Crystal  Space group  Case  Functional  Remark  Calculated band gap [eV]  measured
SiGe3O8  Immm, orthorhombic  under biaxial strain of -2% in the (001) plane  GLLB-SC  -  4.48  -
Mo2S3Se  P-3m1, trigonal  P-3m1 configuration, 20% heteroatomic pairs  HSE06@PBE  -  0.92  Mo2S3Se (alloy, P63/mmc): optical gap = 1.79 eV (1 layer, photoluminescence)
NiAs-type chromium(II) telluride  P63/mmc, hexagonal  under uniaxial strain of +1% in the [11-20] direction  HSE  -  0.00  unstrained CrTe (B8_1 (NiAs type), P63/mmc): band gap = 0 eV (metallic, no gap)
Mg2SnGeO6  R3, rhombohedral  under biaxial strain of +2% in the (11-20) plane  GGA-PBE  -  2.06  -
GeC4Si3  P3m1, trigonal  -  HSE06@PBE  -  2.03  -
LiFeC2O6  R32, rhombohedral  +1.5% axial strain along [0001] at fixed cross-section  GGA-PBE  -  0.48  -
Cs2CuSbF6  P4/mmm  at 10 GPa  r2SCAN+rVV10  -  0.00  -
W2MoO9  Cmmm, orthorhombic  shear strain of +2.25% between the [100] and [010] directions  HSE06@PBE  -  1.72  -
indium monophosphide (InP)  P-6m2, hexagonal  -  MS2  -  0.00  InP (F-43m): band gap = 1.3 eV (p-type)
TlPbCl2Br  Pmma, orthorhombic  under 1.5 GPa  GGA-PBEsol  -  1.75  -
MgZn2Te3  Imm2, orthorhombic  +3% biaxial strain parallel to (001), zero out-of-plane strain  mBJ  -  2.37  -
Pb7S6Se  C2/m, monoclinic  under uniaxial strain of +1% in the [001] direction  GGA-PBEsol  doubtful: the gap is so narrow that the bands may be crossed or inverted  0.12  -